orthorhombic tridymite (silica) in C2221, No. 20 by Tersoff (force field) => cell volume per atom 15.7 A^3/atom [experimental value: volume 15.08 Å³/atom (diffraction)]
BaZrAu2Ga2 in Amm2, No. 38 by DFT-PBEsol => cell volume per atom 22.4 A^3/atom
chalcopyrite ZnSiP2 in I-42d by DFT-HSE06 => cell volume per atom 19.0 A^3/atom
NbRhCo2Ni2 in Imm2, No. 44 by r²SCAN+rVV10 => cell volume per atom 12.1 A^3/atom
CuCo5 in P-62m, No. 189 by DFT-HSE06 => cell volume per atom 11.6 A^3/atom
Si2Ge3C in Imm2, No. 44, P = 20 GPa by DFT-r2SCAN => cell volume per atom 15.5 A^3/atom
Hf2Nb7 in C2/m, No. 12 by SG4 => cell volume per atom 18.3 A^3/atom
In3GaSbAs3 in Amm2, No. 38 by DFT-r2SCAN => cell volume per atom 28.6 A^3/atom
cadmium gallium telluride in R-3m, No. 166 by rVV10 => cell volume per atom 32.9 A^3/atom [experimental value: CdGa2Te4 (I-4): volume 31.32 Å³/atom (diffraction)]
Pd in Fm-3m, +0.75% biaxial strain in the (111) plane by DFT (LDA) => cell volume per atom 14.2 A^3/atom [experimental value: unstrained Pd (Fm-3m): volume 14.75 Å³/atom (diffraction)]
AgIn2 in Fm-3m, No. 225 by HISS => cell volume per atom 24.3 A^3/atom [experimental value: AgIn2 (I4/mcm): volume 22.17 Å³/atom (diffraction)]
ZrCu3S4 in P-43m, No. 215 by DFT-HSE06 => cell volume per atom 22.5 A^3/atom
TiAu4 in I4/m, No. 87, +1.5% uniaxial deformation along [100] by DFT-HSE06 => cell volume per atom 16.9 A^3/atom
PbZrO3 in P21/m, at 4 GPa by r²SCAN+rVV10 => cell volume per atom 13.3 A^3/atom [experimental value: PbZrO3 (Pbam) at ambient pressure: volume 14.25 Å³/atom (300 K, diffraction)]
SrMn2Sb2 in P-3m1, No. 164, biaxially strained by +1% in the (0001) plane by SevenNet-l3i5 (machine-learned potential) (remark: not the ground state) => cell volume per atom 28.8 A^3/atom
TaMo4 in R-3m by DFT-HSE06 => cell volume per atom 15.8 A^3/atom
RhGeO4 in Cmmm, +1% uniaxial strain along [010] by DFT-r2SCAN => cell volume per atom 10.0 A^3/atom
Rb3TeF in Pm-3m, No. 221 by DFT-r2SCAN => cell volume per atom 33.7 A^3/atom
Sc2BiGaO in P4/mmm by rMS-RPBEl => cell volume per atom 20.0 A^3/atom
La2YCuO6 in P2/m, No. 10 by DFT-PBEsol => cell volume per atom 13.8 A^3/atom
LiSc2BiO6 in R3, at 8 GPa by WC => cell volume per atom 11.3 A^3/atom
Sc2HfZrTi4Sb4 in Amm2, No. 38 by PET-OMat-S (machine-learned potential) => cell volume per atom 20.8 A^3/atom
Fr3CsBr4F4 in Amm2 by PET-MAD-S 1.6 (machine-learned potential) => cell volume per atom 31.7 A^3/atom
ScAl3N4 in R3m, +0.75% biaxial strain in the (0001) plane by DFT-r2SCAN => cell volume per atom 11.5 A^3/atom